Q: What does PBE give for SrNbO2Te in P4/mmm?
A: The density of states N(E) averaged over approximately EF ± 0.2 eV is 0.405 states/eV per atom.

Q: What does GW (G0W0@LDA) give for SnSiO4 in Cmmm ((100) biaxial strain, ε = -1.5%)?
A: The calculated smallest direct gap is 4.580 eV.

Task: estimate the PBE result for Mn23B3C3 in R3m.
Answer: E_f -0.1 eV atom⁻¹

Q: What does LDA+U give for a nanosheet of SnCdBr6 (remark: doubtful)?
A: The effective mass of electrons is 1.03 m₀.

Experiment gives CdCl2 (R-3m) a volume of 24.94 Å³/atom (diffraction).
Task: estimate the PET-MAD-S 1.6+D3(BJ) (machine-learned potential) result for CdCl2 in Fm-3m.
Answer: atomic volume 23 Å³ per atom

Q: What does PBE give for Fe2MnGe in R-3m ((0001) biaxial strain, ε = -3%) (remark: doubtful)?
A: The out-of-plane strain ε⊥ for the (0001) orientation is 1.988 %.

Task: estimate the PBE+D3 result for a nanosheet of CPH6F (remark: doubtful).
Answer: E_vac − E_VBM 6.6 eV

Task: estimate the PBE result for MgCdSSe in P3m1.
Answer: B0 49 GPa

Task: estimate the HSE06@PBE result for AlGaPAs in R3m ((11-20) biaxial strain, ε = -1%).
Answer: calculated band-gap energy 1.8 eV

Q: What does PBE give for InCu2LaO4 in C2/m ((001) biaxial strain, ε = -2%)?
A: The a-axis length is 11.46 Å, the cell length b is 3.570 Å, the lattice constant c is 6.359 Å, the mass density is 5.732 g cm⁻³, the mean nearest-neighbour distance is 1.935 Å and the shortest bond length from In to its first coordination sphere is 2.206 Å.

Q: What does vdW-DF give for a nanosheet of ZrW2S3Se3?
A: The calculated smallest direct gap is 0.433 eV.

Q: What does WC give for TiSc3N4 in Pm-3m?
A: The Voigt–Reuss–Hill shear modulus is 184.2 GPa, the isotropic Young's modulus in the Voigt–Reuss–Hill (VRH) scheme is 437.2 GPa, the elastic constant C11 is 482.1 GPa, the elastic constant C12 is 107.6 GPa and the elastic constant C44 is 182.2 GPa.

Q: What does GFN1-xTB (tight binding) give for TiSi6C7 in R3m ((0001) biaxial strain, ε = +1.5%)?
A: The calculated band-gap energy is 0.5 eV.

Q: What does PBE give for In2Ga4Sb3As3 in P3m1?
A: The mass density is 5.265 g cm⁻³, the mean nearest-neighbour distance is 2.613 Å, the a-axis length is 4.325 Å, the lattice constant c is 21.39 Å and the mean bond length between the Sb site and its 4 nearest neighbours is 2.691 Å.

Task: estimate the r²SCAN result for CrLiNa3O4 in P-1.
Answer: maximum local spin moment 1.840 μB

Task: estimate the MACE-MPA-0 (machine-learned potential) result for a nanosheet of ScBiSnTe4.
Answer: E_f -0.6 eV atom⁻¹